Simulation summary

MACE-MPA-0 (machine-learned potential) gives CdMnO2 [R3m, no. 160] (remark: not the ground state; without LO-TO splitting) a highest phonon wavenumber at q = 0 (without LO–TO splitting) of 455 cm⁻¹.
PBE gives Fe2Co4CdSi [R-3m] a magnetic moment per atom of 1.3 μB/atom.
SevenNet-l3i5 (machine-learned potential) predicts that zinc-blende cupric oxide has a V/N of 12 Å³ per atom. Experiment gives CuO (C2/c) a volume of 10.13 Å³/atom (diffraction).
MACE-MPA-0 (machine-learned potential) predicts that AuAlO2 [P3m1, no. 156] has a formation energy from the elements of -1.5 eV/atom.
PBE+D3(BJ) gives K6AuCuO2 [P-6m2, no. 187] a theoretical bandgap of 0.8 eV.
AM05 predicts that IGZO [R3m, no. 160] (uniaxial strain ε = -1% along [11-20]) has a V/N of 12 Å³ per atom.
PBE gives IrPd3Si4 [P4mm, no. 99] a V/N of 14 Å³ per atom.
PBEsol predicts that rutile hafnium oxide ([100] axis strained by -3%, remaining dimensions unchanged) has a static dielectric constant ε_0 of 25. When HfO2 (phase not stated) is measured, the static permittivity is 25 (gate dielectric).
HSE06@PBE predicts that KLaZr2O6 [I-42m, no. 121] (-2.4% equibiaxial strain in (001)) (remark: doubtful: the pseudopotential, basis or grid may have caused an error) has a theoretical bandgap of 5.9 eV.
PBE+D3(BJ) gives PtSSe [P-6m2, no. 187] (remark: without LO-TO splitting) a highest phonon wavenumber at q = 0 (without LO–TO splitting) of 294 cm⁻¹.
PBEsol gives HfVGeO6 [P3m1, no. 156] (under 10 GPa) a magnetic moment per atom of 0.1 μB/atom.
r²SCAN predicts that ordered Mg0.5Hg0.5Se0.25Te0.75 [Fmm2, no. 42] has a crystal density of 5.769 g cm⁻³, a mean nearest-neighbour distance of 2.698 Å, a lattice parameter a of 9.096 Å, a b of 9.121 Å, a c of 12.65 Å and an average nearest-neighbor distance at the 4-coordinate Hg site of 2.810 Å.
PBE predicts that Sr2HfRuO6 [I4/m, no. 87] (uniaxial strain ε = -2.4% along [110]) has a DOS near E_F (about ±0.2 eV) of 0.277 states/eV per atom, a spin polarization around the Fermi energy of -98.76 %, a largest single-site spin moment (m_max) of 1.398 Bohr magnetons, an elastic strain energy of 7.178 meV per atom and a uniaxial stress (+ tensile, − compressive) of -7.074 GPa.
PBE gives Ti2PN [P4/mmm] (at 3 GPa) a DOS near E_F (about ±0.2 eV) of 0.567 states/eV per atom and an average v_F of 5.216 10⁵ m/s.
GW (G0W0@PBE) predicts that ordered LiTa0.5Nb0.5O3 [R3, no. 146] (+2.4% equibiaxial strain in (0001)) has a theoretical lowest direct band-gap energy E_dir of 5.098 eV.
PBEsol predicts that ordered Cd0.25Zn0.75S0.875Se0.125 [Cm, no. 8] (+1.5% equibiaxial strain in (010)) has a lattice parameter a of 26.95 Å, a b of 3.830 Å, a c of 6.823 Å, a crystal density of 4.486 g cm⁻³, a mean nearest-neighbour distance of 2.368 Å and a minimum distance from S to its nearest neighbors of 2.325 Å.
PBE predicts that BaFe2PbO6 [P4/mmm, no. 123] (-0.8% equibiaxial strain in (001)) has a magnetic moment per atom of 0.7 μB/atom.
PBE gives CuAu-I ordered In0.5Ga0.5As [P-4m2, no. 115] a V/N of 27 Å³ per atom.
LDA gives Ca3PTaO7 [I4mm] (remark: doubtful: it includes the strain energy of another functional's geometry) a formation energy from the elements of -3.0 eV/atom.
mBJ gives ScAlGa2O6 [Cm] (remark: doubtful) a harmonic mean of the directional hole effective masses of 2.610 m_e.
PW91 gives a 2D form of NaSbBr4 a CBM effective mass of 0.47 m_e.
CHGNet 0.3.0 (machine-learned potential) gives CsInMoWO8 [P3m1, no. 156] (remark: without LO-TO splitting) a highest phonon wavenumber at q = 0 (without LO–TO splitting) of 918 cm⁻¹.
PBEsol predicts that B1 aluminum nitride has a lattice parameter a of 4.055 Å, a crystal density of 4.084 g cm⁻³, a mean nearest-neighbour distance of 2.027 Å, a minimum distance from N to its nearest neighbors of 2.027 Å and a longest center-to-vertex distance in the N coordination polyhedron of 2.027 Å. Experimentally, it has a = 4.043 Å (rock salt (B1)). Experimentally, AlN (hexagonal, P63mc) has a density of 3.255 g/cm³ (298 K).
LDA gives TaWN2 [P3m1, no. 156] (uniaxial strain ε = +1% along [0001]) a V/N of 12 Å³ per atom.